## Ru5Ir [P4/mmm, No. 123]
GGA-PBEsol results
volume per atom: 13 Å3/atom

## A15 Nb3Sn [Pm-3n]
r²SCAN results
volume per atom: 19 Å3/atom
measured: volume = 18.64 Å³/atom (diffraction)

## Ba2LaNbO6 [C2/m, No. 12], +1.5% uniaxial strain parallel to [010]
PET-MAD-S 1.6 (machine-learned potential) results
volume per atom: 16 Å3/atom
measured: unstrained Ba2LaNbO6 (C2/m): volume = 16.10 Å³/atom (diffraction)

## W3Au [Pm-3n, No. 223], +1.6% uniaxial strain parallel to [111]
r²SCAN results
volume per atom: 16 Å3/atom